Simulation summary

copper(I) azide (I41/amd, tetragonal) | r2SCAN+rVV10 with the gap of HSE06, with independent particles | largest principal refractive index at 1550 nm 3.29
Li16Cu5Al11 (I-43m, cubic) | r2SCAN | B0 55 GPa
Sr21La6O26 (Immm, orthorhombic) | r2SCAN | minimum principal-axis plasma energy ħω_p,min 1.81 eV | plasma frequency anisotropy ωp,mid/ωp,max along the principal axes 0.90 | fraction of incident solar radiation absorbed by a flat surface 68 % | T_vis (daylight, 200 nm thick film) 10 % | −ε1/ε2 at 555 nm 0.00 | reflectivity R(λ = 555 nm) 7 %
NdMoN3 (Pna21, orthorhombic), temperature: 300 | r2SCAN | c-axis κ_lat at 300 K from first-principles Boltzmann transport (r²SCAN) 5.70 W/(m K)
CsTi4Ge2Si2Te4 (Cmm2, orthorhombic), spin-orbit: if heavy | the Boltzmann equation for a metal (on r2SCAN's electron-phonon coupling, with PBEsol's spin-orbit correction) | r2SCAN electron-phonon resistivity at 300 K, SOC-corrected where applicable 28.33 micro-ohm cm | phonon-limited resistivity along the most conductive direction at 300 K 18.76 micro-ohm cm | resistivity anisotropy ρ_max/ρ_min 126.73 | electron λ_mfp (300 K, r2SCAN, any SOC correction applied) 11.3 nm | electron transport relaxation time τtr at 300 K (Drude model, r2SCAN, incl. any SOC correction) 25.5 fs | electrical resistivity of a square nanowire 8 nm wide at 300 K (r2SCAN, with any SOC correction) 29.9 micro-ohm cm
InGaN2 (Pna21, orthorhombic) | r2SCAN | calculated smallest valence-to-conduction band separation at the same k-point 0.98 eV; vs lab value: In0.5Ga0.5N (alloy, wurtzite, P63mc): band gap = 1.75 eV (film, 295 K, optical absorption)
ZnSnAsP (I212121, orthorhombic) | strained cells' levels (r2SCAN, without spin-orbit coupling) | DP constant for holes 1.8 eV
ScNb3O6 (P-62m) | HSE06 | static relative permittivity 14